{"compound": "yttrium monoaluminate", "space_group": "P3m1, trigonal", "method": "HSE06+BSE", "refractive index at 589 nm with excitons": 2.021, "measured": "YAlO3 (Pnma): refractive index = 1.95"}
{"compound": "ordered Mg0.5Zn0.25Cd0.25S", "space_group": "I-4, tetragonal", "method": "HSE06+BSE", "refractive index at 589 nm with excitons": 2.410}
{"compound": "Na3LiSr2O4", "space_group": "Cm", "method": "HSE06+BSE", "refractive index at 589 nm with excitons": 1.956}
{"compound": "CdGa2O4", "space_group": "Fd-3m", "system": "on the lattice of ZnGa2O4", "method": "HSE06+BSE", "refractive index at 589 nm with excitons": 2.006}
{"compound": "dimercury difluoride", "space_group": "I4/mmm, tetragonal", "method": "HSE06+BSE", "refractive index at 589 nm with excitons": 2.566}
{"compound": "cubic perovskite lanthanum aluminium oxide", "method": "G0W0+BSE", "refractive index at 589 nm with excitons": 2.067, "measured": "LaAlO3 (R-3c): refractive index = 2 (single crystal, at 611 nm)"}
{"compound": "CuAu-ordered Al0.5Ga0.5N", "method": "HSE06+BSE", "refractive index at 589 nm with excitons": 2.253}
{"compound": "ordered Mg0.5Zn0.5O", "space_group": "P4/nmm, tetragonal", "method": "HSE06+BSE", "refractive index at 589 nm with excitons": 1.991}
{"compound": "LuAl2N3 (lutetium aluminum nitride)", "space_group": "Imm2, orthorhombic", "method": "HSE06+BSE", "refractive index at 589 nm with excitons": 2.407}
{"compound": "CsK2Br3 (cesium potassium bromide)", "space_group": "Immm, orthorhombic", "system": "under 6 GPa pressure", "method": "G0W0+BSE", "refractive index at 589 nm with excitons": 1.775}
{"compound": "MgSnO2 (magnesium tin oxide)", "space_group": "I4mm, tetragonal", "system": "+1% biaxial (100) strain at constant perpendicular cell length", "method": "HSE06+BSE", "refractive index at 589 nm with excitons": 2.360}
{"compound": "GaAl2N3 (gallium aluminum nitride)", "space_group": "I-4m2, tetragonal", "method": "HSE06+BSE", "refractive index at 589 nm with excitons": 2.330, "measured": "GaAl2N3 (alloy, P63mc): refractive index = 2.211 (film, along c, prism coupling at 632.8 nm)"}
{"compound": "lutetium sesquioxide", "space_group": "P-3m1, trigonal", "system": "under 8 GPa pressure", "method": "HSE06+BSE", "refractive index at 589 nm with excitons": 2.200, "measured": "Lu2O3 (Ia-3) at ambient pressure: refractive index = 1.9349 (at 589 nm)"}
{"compound": "GeSiO4", "space_group": "Cmmm", "system": "-3% biaxial strain in the (001) plane", "method": "HSE06+BSE", "refractive index at 589 nm with excitons": 1.913}
{"compound": "magnesium dicarbide", "space_group": "P42/mnm, tetragonal", "method": "HSE06+BSE", "refractive index at 589 nm with excitons": 2.105}
{"compound": "monoclinic Ba2BiTaO6", "method": "HSE06+BSE", "refractive index at 589 nm with excitons": 2.455}
{"compound": "ordered Mg0.75Zn0.25O", "space_group": "P4/mmm, tetragonal", "system": "[100] axis strained uniaxially by -1.5%", "method": "HSE06+BSE", "refractive index at 589 nm with excitons": 1.939}
{"compound": "Al6N5P", "space_group": "P31m, trigonal", "method": "HSE06+BSE", "refractive index at 589 nm with excitons": 2.431}
{"compound": "K2Mg2Si2O7", "space_group": "P-31m, trigonal", "system": "under 3 GPa pressure", "method": "HSE06+BSE", "refractive index at 589 nm with excitons": 1.751}
{"compound": "calcium titanate-type magnesium aluminium oxide", "method": "HSE06+BSE", "refractive index at 589 nm with excitons": 1.784, "measured": "MgAl2O4 (spinel, Fd-3m): refractive index = 1.718 (isotropic)"}
{"compound": "silver thioaluminate", "space_group": "R-3m, rhombohedral", "system": "[1-100] axis strained uniaxially by -2.4%", "method": "HSE06+BSE", "refractive index at 589 nm with excitons": 2.926, "measured": "unstrained AgAlS2 (chalcopyrite, I-42d): refractive index = 2.3"}
{"compound": "GaAl3N4", "space_group": "P3m1", "system": "-0.75% uniaxial strain along [0001]", "method": "HSE06+BSE", "refractive index at 589 nm with excitons": 2.225}
{"compound": "distrontium stannate", "space_group": "Cmce, orthorhombic", "method": "HSE06+BSE", "refractive index at 589 nm with excitons": 2.040}
{"compound": "thortveitite-type indium pyrosilicate", "method": "G0W0+BSE", "refractive index at 589 nm with excitons": 1.842}
{"compound": "B1 gallium mononitride", "system": "+2% strain along the [001] axis, no transverse cell relaxation", "method": "HSE06+BSE", "refractive index at 589 nm with excitons": 2.876, "measured": "unstrained GaN (wurtzite, P63mc): refractive index = 2.3 (infrared)"}
{"compound": "ordered Sc0.5In0.25Al0.25N", "space_group": "R3m, rhombohedral", "system": "(0001)-plane biaxial strain: +2.25%", "method": "HSE06+BSE", "refractive index at 589 nm with excitons": 3.017}
{"compound": "cubic boron nitride", "method": "HSE06+BSE", "refractive index at 589 nm with excitons": 2.249, "measured": "refractive index = 2.12 (cubic)"}
{"compound": "caesium aluminate", "space_group": "I-42d, tetragonal", "system": "in the RbAlO2 lattice", "method": "HSE06+BSE", "refractive index at 589 nm with excitons": 1.866}
{"compound": "Zn3WN4 (zinc tungsten nitride)", "space_group": "I-42m, tetragonal", "system": "(100)-plane biaxial strain: -3%", "method": "HSE06+BSE", "refractive index at 589 nm with excitons": 2.708}
{"compound": "NbSbP2O10", "space_group": "P4mm", "system": "-1.6% biaxial strain in the (001) plane", "method": "HSE06+BSE", "refractive index at 589 nm with excitons": 1.931}
{"compound": "ordered Ba0.5Ca0.5O", "space_group": "P4/mmm, tetragonal", "method": "HSE06+BSE", "refractive index at 589 nm with excitons": 2.059}
{"compound": "Zn2AlGa3O8", "space_group": "R-3m", "method": "HSE06+BSE", "refractive index at 589 nm with excitons": 1.974}